DFT results

| Compound | Symmetry | Case | Theory | Theoretical band-gap energy [eV] | experiment |
|---|---|---|---|---|---|
| Ni2Ag2In5Bi | No. 156 | -3% biaxial strain parallel to (0001) | AM05 | 0.00 | - |
| Zr4NiGaN2 | No. 187 | - | AM05 | 0.00 | - |
| GeBi2Sb2Se7 | P-3m1 | - | evGW0@r2SCAN | 0.45 | - |
| Bi2TeO6 | No. 41 | - | DFT (LDA) | 1.41 | - |
| TiBr2Cl | No. 38 | +0.5% biaxial strain parallel to (100) | PBEsol+DMFT | 0.00 | - |
| MgPt2 | No. 62 | - | DFT-PBEsol | 0.00 | - |
| Sc5RuAu4 | No. 123 | - | PBEsol+DMFT | 0.00 | - |
| NbW2MoS8 | No. 156 | uniaxial strain ε = +1.2% along [1-100] | DFT-r2SCAN | 0.00 | - |
| RhCu4Al5 | C2/m | +1.5% biaxial strain in the (010) plane | HISS | 0.00 | - |
| TiPtSe4 | No. 164 | - | optB88-vdW | 0.00 | - |
| Gd2MoO6 | No. 121 | - | M06-SX | 5.17 | Gd2MoO6 (C2/c): band gap = 3.28 eV (powder, absorption edge from reflection spectrum) |
| Ta2W3Nb2 | No. 166 | - | WC | 0.00 | - |
| IrCu11 | No. 189 | +1.5% biaxial strain parallel to (11-20) | DFT-PBEsol | 0.00 | - |
| BaLa2Ir | No. 166 | lattice parameters set to BaLa2Co values | vdW-DF-cx | 0.00 | - |
| MnP-type molybdenum monoarsenide | - | strained +6.75% in shear between [001] and [010] | DFT (LDA) | 0.00 | - |
| Ca2CoAlO6 | No. 12 | lattice parameters set to Ca2IrAlO6 values | vdW-DF2 | 0.00 | - |
| LuSbO4 | No. 141 | lattice parameters set to LuVO4 values | DD-PBE0 | 5.12 | - |
| Sn2Cd3Se3Te2 | No. 166 | - | DFT-HSE06 | 0.00 | - |
| CdV2O6 | Amm2 | - | OFR2 | 1.74 | - |
| Lu2S3 (lutetium sesquisulfide) | No. 166 | -1% biaxial strain parallel to (0001) | HSE06+D3 | 3.09 | unstrained Lu2S3 (corundum, R-3c): band gap = 3.18 eV |
| C6H8I4Hg2N2 | No. 2 | - | HSE12 | 3.60 | - |
| Zn2In2GaGe | No. 1 | -1.6% biaxial strain parallel to (001) | DFT-HSE06 | 0.00 | - |
| Y2Sc2BiS3 | No. 65 | - | DFT-r2SCAN | 0.00 | - |
| Cs2PbCrCl6 | No. 225 | magnetic moments reversed on every other (101) plane | DFT-PBEsol | 0.00 | - |
| Ge6SSe4Te | No. 8 | under 4.5 GPa pressure | MN12-SX | 1.03 | - |
| Au6Si | No. 123 | - | BEEF-vdW | 0.00 | - |
| C26H12Br4GaS14 | No. 11 | +1.6% biaxial (001) strain at constant perpendicular cell length | DFT (LDA) | 0.00 | - |
| ordered SnSe0.6Te0.4 | No. 12 | under 1.5 GPa pressure | mBEEF | 0.00 | - |
| Mg2ZnAs2 | No. 72 | uniaxial strain ε = -3% along [001] | DFT-r2SCAN | 0.33 | - |
| La3B2C2N2 | No. 12 | -0.5% biaxial strain parallel to (100) | DFT-PBEsol | 0.00 | - |
| Ge2Ga2Te5 | P-3m1 | +1% biaxial strain in the (0001) plane | MN12-SX | 0.00 | - |
| TaTe2 (tantalum(IV) telluride) | No. 42 | - | r2SCAN+rVV10 | 0.00 | TaTe2 (C2/m): band gap = 0 eV (metallic, no gap) |